r2SCAN meta-GGA run on SnSi2O6 (C222) finished: volume = 16.1 Å³ per atom
r2SCANh run on BaBiO2Cl (Cmcm), (100) surface, 5.8 Å film finished: theoretical band gap = 3.84 eV; vs observed: bulk BaBiO2Cl (Cmcm): band gap = 3.71 eV (powder, UV-vis diffuse reflectance)
DFT (PBE) run on ordered W0.75Mo0.25 (010) surface (Cmmm), 6.7 Å film finished: density of states within about 0.2 eV of the Fermi level = 0.864 states/eV per atom
DFT (PBEsol) run on VCo2Sn (Fm-3m) finished: density of states within about 0.2 eV of the Fermi level = 1.000 states/eV per atom, mean Fermi velocity = 1.612 10⁵ m/s, spin polarisation near the Fermi level = 70.29 %, largest spin moment on one atom = 1.039 μB
DFT (PBEsol) run on CoGeNiSi (010) surface (Pmn2_1), 16.0 Å film (remark: doubtful: it includes the strain energy of another functional's geometry) finished: surface energy = 2.41 J/m²
DFT-LDA run on InSb, (110) surface slab, about 11 Å thick finished: lattice constant a = 4.569 Å, lattice constant b = 6.461 Å, mean distance to the nearest neighbour = 2.787 Å, height between the outermost atoms = 9.686 Å
BLYP run on SnGeSi2O8 (P1) finished: formation energy = -1.99 eV per atom
PET-OMat-S (machine-learned potential) run on Mg4PdZn (C2/m) finished: shear modulus (Hill average) = 25.25 GPa, Young's modulus (Hill average) = 64.81 GPa